Experiment gives NiFe (alloy, Fm-3m) an ordered moment of 2.6 μB (for Fe, neutron diffuse scattering). With WC, we obtain for L10 NiFe a density of states within about 0.4 eV of the Fermi level of 0.752 states/eV per atom, a spin polarisation near the Fermi level of -34.54 % and a largest spin moment on one atom of 2.634 μB.

With r2SCAN+D3(BJ)-ATM, we obtain for Y_La in LaScC [Pmmn, no. 59] (1 in 12) a density of states within about 0.4 eV of the Fermi level of 0.794 states/eV per atom.

With optPBE-vdW, we obtain for Sr_Ca in CaAgZn4 [F-43m, no. 216] (1 in 4) a density of states within about 0.4 eV of the Fermi level of 0.397 states/eV per atom.

With PBEsol, we obtain for neutral v_Mo (site 1 of 7) in Ti3Mo13 [Amm2, no. 38] (32-atom cell) a density of states within about 0.4 eV of the Fermi level of 0.724 states/eV per atom.

Calculations on La5GeSe4 [I4/m, no. 87] with LDA yield a density of states within about 0.4 eV of the Fermi level of 0.446 states/eV per atom.

Calculations on Pb substituting for Au in NbAu2 [P6/mmm] (1 in 18) with r²SCAN yield a density of states within about 0.4 eV of the Fermi level of 0.570 states/eV per atom.

Calculations on Pd2Sb [Cc, no. 9] with r²SCAN yield a density of states within about 0.4 eV of the Fermi level of 0.284 states/eV per atom.

With PBEsol, we obtain for In_Sb in Yb4Rh7Sb6 [Im-3m, no. 229] (1 in 24) (remark: doubtful: two programs disagree under PBEsol) a density of states within about 0.4 eV of the Fermi level of 3.843 states/eV per atom.

With LDA, we obtain for a neutral Y vacancy (4-fold site) in Y3Zn [P4/mmm] (32-atom cell) a density of states within about 0.4 eV of the Fermi level of 1.331 states/eV per atom.

With HSE06, we obtain for neutral v_Y (11-fold site) in Y8Ru [P-62m, no. 189] (27-atom cell) a density of states within about 0.4 eV of the Fermi level of 1.006 states/eV per atom.

With OFR2, we obtain for NbCr2Se6 [C2/m] a density of states within about 0.4 eV of the Fermi level of 0.430 states/eV per atom, a spin polarisation near the Fermi level of 47.14 % and a largest spin moment on one atom of 2.778 μB.

With PBEsol, we obtain for Na_Cu in copper(II) aluminate spinel (1 in 4) a density of states within about 0.4 eV of the Fermi level of 0.387 states/eV per atom, a spin polarisation near the Fermi level of -67.47 %, a net spin moment of the cell of 4 μB and a largest spin moment on one atom of 0.765 μB.

With HSE06, we obtain for Y3CuO [Cmcm, no. 63] a density of states within about 0.4 eV of the Fermi level of 0.617 states/eV per atom.

Calculations on a neutral Ir vacancy (site 3 of 4) in Ti2Ir9Ni [P4/mmm] (48-atom cell) with r²SCAN yield a density of states within about 0.4 eV of the Fermi level of 0.921 states/eV per atom.

With mBEEF, we obtain for neutral N_i in CrMoCN [P-3m1, no. 164] (32-atom cell) a density of states within about 0.4 eV of the Fermi level of 0.361 states/eV per atom.

Calculations on Si_Ga in Ca4Ag2InGa [R-3m, no. 166] (1 in 4) with optB88-vdW yield a density of states within about 0.4 eV of the Fermi level of 0.618 states/eV per atom.

With HSE06, we obtain for MoPt7 [I4/mmm, no. 139] a density of states within about 0.4 eV of the Fermi level of 0.857 states/eV per atom.

With r²SCAN, we obtain for Al_Ge (site 5 of 5) in Ge5Si3C6 [Cm, no. 8] (1 in 20) a density of states within about 0.4 eV of the Fermi level of 0.036 states/eV per atom.

With r²SCAN, we obtain for F_B in tungsten monoboride [C2/c, no. 15] (1 in 14) a density of states within about 0.4 eV of the Fermi level of 0.371 states/eV per atom.

With LDA, we obtain for neutral Va_S in V2CS [R-3m, no. 166] (28-atom cell) a density of states within about 0.4 eV of the Fermi level of 0.750 states/eV per atom.

Calculations on Zr substituting for Ti (3-fold site) in Ti2Mo2S7Te [P3m1] (1 in 8) with rVV10 yield a density of states within about 0.4 eV of the Fermi level of 0.366 states/eV per atom, a spin polarisation near the Fermi level of 13.95 %, a net spin moment of the cell of 2.725 μB and a largest spin moment on one atom of 0.484 μB.

Calculations on a neutral N vacancy (next to 4 In) in In2AlN2As [P3m1] (24-atom cell) with HSE06 yield a density of states within about 0.4 eV of the Fermi level of 0.138 states/eV per atom.

With optPBE-vdW, we obtain for neutral Sb_Te in USbTe [P4/nmm, no. 129] (24-atom cell) a density of states within about 0.4 eV of the Fermi level of 1.814 states/eV per atom, a spin polarisation near the Fermi level of 83.61 %, a net spin moment of the cell of 19.59 μB and a largest spin moment on one atom of 2.398 μB.

With rev-vdW-DF2, we obtain for neutral N_i in TiNb3C3 [R3m, no. 160] (28-atom cell) a density of states within about 0.4 eV of the Fermi level of 0.348 states/eV per atom.